w-aluminum nitride was studied in r²SCAN, where its volume per atom equals 10.4 Å³/atom. In experiments on it, the volume is 10.43 Å³/atom (diffraction).
Within r2SCAN+rVV10, Sc5GeTe5 (C2/m, No. 12) is found to have a volume per atom of 26.2 Å³/atom.
Zr6Cu16Al7 (Fm-3m, No. 225) was studied in r²SCAN, where its volume per atom equals 14.4 Å³/atom.
Within r²SCAN, Nb7B6C3 (Cmmm, No. 65) is found to have a volume per atom of 10.6 Å³/atom. In the lab, it shows a volume of 10.53 Å³/atom (diffraction).